Formula; Symmetry; System; Method; Remark; Result; experimental value
β-ZrSi (001); No. 63; t_film = 9.4 Å; MACE-MPA-0 (machine-learned potential); -; surface energy σ 1.89 J/m2; -
MgZn2O3; No. 157; Vac_O[0] (next to 4 Zn), 36-site supercell, all Δμ = 0 relative to the elemental phases; GGA-PBEsol; -; energy of formation 3.88 eV; -
In2BrI; No. 38; -; LDA; without LO-TO splitting; highest optical phonon frequency at Γ 105 1/cm; -
TiNbSi2; No. 71; As_Si, +0.5% biaxial strain in the (001) plane (indexed on the ordered cell), 10% As doping; GGA-PBEsol; -; "lattice parameter a 3.554 Å; length of lattice vector b 4.497 Å; lattice parameter c 7.461 Å; mean distance between the dopant and its 12 nearest neighbours 2.859 Å; atomic volume change ΔΩ/Ω0 -0.076 %"; -
SrSi2; -; (11-20) thin film, thickness t ≈ 10 Å; GGA-PBEsol; -; workfunction 3.55 eV; -
BiSb3Se2Te4; Pm; sheet, 2 layers; HSE06@PBE; doubtful; ionisation energy 4.64 eV; -
Ge2SSe; Pmc21; sheet, 2 layers; HSE06@PBE; doubtful; ionisation energy 4.89 eV; Ge2SSe (alloy, Pnma): ionisation energy 5.6 eV (XPS)
Li3Zr2Ir3B; No. 160; C_B, 1 out of 4; LDA; doubtful: it includes the strain energy of another functional's geometry; ΔE_sub 0.92 eV; -
PtNiSi (100); No. 119; t_film = 9.7 Å; GGA-PBE; doubtful: it includes the strain energy of another functional's geometry; surface energy σ 1.48 J/m2; -
rocksalt ScS (110); No. 225; t_film = 7.3 Å; BLYP; -; workfunction 2.64 eV; -
ZrTiGe2Si2 (100); No. 5; t_film = 8.7 Å; GGA-PBEsol; -; workfunction 4.07 eV; -
MoPt (001); No. 51; t_film = 9.8 Å; GGA-PBE; doubtful: it includes the strain energy of another functional's geometry; surface energy σ 2.18 J/m2; -
CoRhAgCu; P1; -; GGA-PBEsol; -; volume per atom 13.2 Å³/atom; -
LuAl3; No. 194; -; BLYP; doubtful: it includes the strain energy of another functional's geometry; formation energy per atom -0.38 eV/atom; -
hawleyite (CdS); -; -; GGA-PBEsol; -; "VRH Poisson's ratio 0.370; polycrystalline longitudinal sound velocity 4.187 km/s; transverse acoustic velocity vT in polycrystalline form 1.904 km/s; elastic-constant Debye temperature TD 219.0 K"; "CdS (hexagonal, P63mc): Poisson's ratio 0.38 (polycrystal, 293 K); CdS (hexagonal, class 6mm, P63mc): transverse speed of sound 1800 m/s (piezoelectrically stiffened shear mode v4D); CdS (wurtzite, P63mc): longitudinal speed of sound 4.24 km/s, Debye temperature 215 K (calorimetric, low-temperature limit)"
GaAl3PSb2As; Pm; Ge substituting for Sb (next to 4 Al), 1 in 8; LDA; doubtful: it includes the strain energy of another functional's geometry; ΔE_sub 0.76 eV; -